r2SCAN predicts that Ba2CaWO6 (I4/m) (-1.5% biaxial strain in the (110) plane) (remark: doubtful) has a hole mass (harmonic mean over directions) of 2.492 m_e. PBEsol predicts that Cu2InAlO5 (P63/mmc) has a density of states within about 0.4 eV of the Fermi level of 0.564 states/eV per atom, a spin polarisation near the Fermi level of -40.82 % and a largest spin moment on one atom of 0.572 μB. r2SCAN predicts that ordered In0.6Ga0.2Al0.2As (R3m) has a hole mass (harmonic mean over directions) of 0.080 m_e. LDA predicts that YNiSb (F-43m) has a volume of 20 Å³ per atom. In experiments on it, the volume is 20.96 Å³/atom (diffraction). PBE predicts that Zr3HfO8 (P-4m2) (+2.25% biaxial strain in the (001) plane) has a volume of 12 Å³ per atom. WC predicts that a sheet of In2GaSe3 (-0.5% uniaxial strain along a shortest lattice vector) has a computed band gap of 1.7 eV. PBEsol gives LiScZn2O4 (P4/mmm) a density of states within about 0.4 eV of the Fermi level of 0.059 states/eV per atom. MACE-MPA-0+D3(BJ) (machine-learned potential) predicts that ordered LiGa0.5Al0.5O2 (Pc) (biaxially strained by +1% in the (001) plane) has a volume of 11 Å³ per atom. SevenNet-l3i5 (machine-learned potential) gives CuPt-ordered Ga2PAs (R3m) (remark: without LO-TO splitting) a highest zone-center phonon of 326 cm⁻¹. HSE06 gives osmium sesquisilicide (Os2Si3) (P-4c2) a computed band gap of 1.3 eV. When Os2Si3 (orthorhombic, Pbcn) is measured, the band gap is 2.3 eV. PW91 predicts that a sheet of Mo4Se7S (+2% biaxial strain in its plane) (remark: doubtful) has an ionization energy of 5.4 eV. PBE+D3(BJ) gives dimagnesium silicate (Mg2SiO4) (P-3m1) (under uniaxial strain of -1% in the [0001] direction) a hole mass (harmonic mean over directions) of 3.284 m_e. rev-vdW-DF2 gives LiAuTaCl6 (R3) (under 1.5 GPa pressure) a volume of 22 Å³ per atom. GFN1-xTB (tight binding) predicts that CuPt-ordered In0.5Ga0.5P (+3% biaxial strain in (0001), no Poisson relaxation) (remark: without LO-TO splitting) has a highest zone-center phonon of 316 cm⁻¹. As measured, unstrained In0.5Ga0.5P (alloy, F-43m) has a highest zone-centre phonon of 372 cm⁻¹ (infrared transmission). PBE predicts that Ti2Si3C5 (P3m1) (remark: doubtful) has a hole mass (harmonic mean over directions) of 0.894 m_e. PBE gives ordered Cd0.8Zn0.2Se (Imm2) (remark: doubtful) a mean electronic relative permittivity of 7.906. LDA gives rock-salt InP (Fm-3m) a density of states within about 0.2 eV of the Fermi level of 0.516 states/eV per atom, a mean Fermi velocity of 7.828 10⁵ m/s, a shear modulus (Hill average) of 42.86 GPa, a Young's modulus (Hill average) of 110.9 GPa, an elastic constant C11 of 182.9 GPa and an elastic constant C12 of 43.10 GPa. Measurements on InP (F-43m) find a shear modulus of 34 GPa and a Young's modulus of 89 GPa. CHGNet 0.3.0 (machine-learned potential) gives hexagonal lanthanum sesquioxide (P-3m1) a volume of 17 Å³ per atom. In the lab, La2O3 (Ia-3) shows a volume of 18.62 Å³/atom (diffraction). PBE gives Pb3SnRu2O9 (P4/mmm) a largest spin moment on one atom of 1.239 μB. RPBE gives AuNi2SbO4 (P2/m) a volume of 14 Å³ per atom. r2SCAN predicts that HfNbO4 (P21212) has a density of states within about 0.4 eV of the Fermi level of 0.486 states/eV per atom. EAM (force field) predicts that CoNiCu (Imm2) has a bulk modulus of 162 GPa. PET-MAD-S 1.6 (machine-learned potential) predicts that Ga5AsSb4 (R3m) (-1% biaxial strain in the (10-10) plane) has a volume of 27 Å³ per atom. SevenNet-0+D3(BJ) (machine-learned potential) predicts that Ga2SeS (P-6m2) (at 1 GPa) has a volume of 22 Å³ per atom. SevenNet-0 (machine-learned potential) predicts that ordered MoS0.5Se0.25Te1.25 (P3m1) (remark: doubtful: it includes the strain energy of another functional's geometry) has a formation energy of -0.5 eV per atom. PBE+D3(BJ) predicts that ordered MoS1.5Se0.5 (Pm) has a volume of 18 Å³ per atom. SevenNet-0 (machine-learned potential) gives KEuHfWO6 (F-43m) (remark: without LO-TO splitting) a highest zone-center phonon of 820 cm⁻¹. PBEsol gives Rb2Pd3S4 (Fddd) a density of 4.727 g/cm³, a mean distance to the nearest neighbour of 2.594 Å, a lattice constant a of 6.111 Å, a lattice constant b of 10.72 Å, a lattice constant c of 26.53 Å and a mean distance from the S site to its 3 nearest neighbours of 2.337 Å. SevenNet-0 (machine-learned potential) gives ordered Ta0.5Nb0.5W (F-43m) a lowest optical phonon at the zone centre (negative if imaginary) of 87.48 cm⁻¹. MEAM (force field) gives rock-salt titanium(III) nitride (under uniaxial strain of -1.5% in the [001] direction) an energy relative to the unstrained cell of 4.293 meV/atom and a uniaxial stress, positive in tension of -9.838 GPa. PBEsol predicts that Ag6GaBi (Pmm2) has a formation energy of 0.1 eV per atom. rSCAN predicts that CdCu4O5 (I-4m2) (remark: doubtful: it includes the strain energy of another functional's geometry) has a formation energy of -0.7 eV per atom.